compound	space group	case	functional	remark	result	expt.
AlB2-type ZrB₂	No. 191	-	GGA-PBE	-	crystal density 6.099 g/cm³; avg. NN distance r_NN 2.067 Å; lattice constant a 3.168 Å; unit cell dimension c 3.535 Å; average Zr-site bond length (12 nearest neighbors) 2.543 Å	density = 6.17 g/cm³ (AlB2 type), a = 3.169, c = 3.53 Å (hexagonal)
monoclinic Ge₇Se₆Te	No. 12	at 1.5 GPa	LAK	-	calculated lowest direct bandgap 0.472 eV	-
Sb2Te3	-	sheet	GGA-PBE	-	lattice constant a 4.301 Å; avg. NN distance r_NN 3.047 Å; thickness t measured between outermost atomic centres 7.401 Å; d_min(Sb–first shell) 3.012 Å; longest center-to-vertex distance in the Sb coordination polyhedron 3.186 Å	-
hexagonal Lu₂AlAs₃	No. 187	-	r2SCAN meta-GGA	-	mean density of states in a window of roughly ±0.2 eV centred on E_F 0.152 states/eV per atom	-
Pd5CoSn2	Pmm2	at 2.5 GPa	GGA-PBEsol	-	calculated energy band gap 0.0 eV	-
trigonal CoAl₂	No. 164	-	rVV10	-	formation energy -0.2 eV/atom	-
orthorhombic SnSe	No. 63	-0.5% uniaxial strain along [100]	optB88-vdW	-	electron band mass 0.23 m0	-
half-Heusler TaFeSb	-	-	GGA-PBEsol	-	direction-averaged hole mass m_h (harmonic mean) 0.927 m0; modulus of rigidity (Hill average) 95.72 GPa; Hill Young's modulus E_H 246.4 GPa; C11 356.9 GPa; C12 111.0 GPa	-
Li2MnO2	Immm	-	r2SCAN meta-GGA	not the ground state; doubtful: the run may have ended in a false, metastable or unconverged electronic or spin state	lowest optical phonon frequency at Γ (imaginary shown as negative) 270.9 cm⁻¹	-
triclinic CaCo₂O₄	No. 2	on the lattice of CaMn2O4	GGA-PBE	-	mean density of states in a window of roughly ±0.4 eV centred on E_F 0.693 states/eV per atom; largest local magnetic moment (spin contribution) 1.567 μB	-
monoclinic Hf₃TiO₈	No. 10	at 6 GPa	GGA-PBE	-	calculated lowest direct bandgap 2.447 eV	-
Bi2S3	R-3m	+1.5% biaxial strain in the (0001) plane, other dimensions held	r2SCAN+D3(BJ)	-	avg. NN distance r_NN 2.788 Å; d_min(Bi–first shell) 2.737 Å; longest center-to-vertex distance in the Bi coordination polyhedron 2.991 Å	-
monoclinic In₆AlAs₅Sb₂	No. 8	+1% uniaxial strain along [010]	GGA-PBEsol	-	strain energy E_s 0.616 meV atom⁻¹; uniaxial stress (tension positive) 0.684 GPa	-
Pr2NiTiO6	Fm-3m	at 8 GPa	GGA-PBEsol	-	magnetic moment per atom 0.4 μB/atom	-
cubic ZrSiO₄	No. 216	-	PET-MAD-S 1.6 (machine-learned potential)	-	atomic volume 23 Å³ per atom	ZrSiO4 (I41/amd): volume = 10.94 Å³/atom (diffraction)
orthorhombic ZrTaNb₂N₄	No. 25	-3% biaxial strain in the (001) plane	GGA-PBEsol	-	atomic volume 10 Å³ per atom	-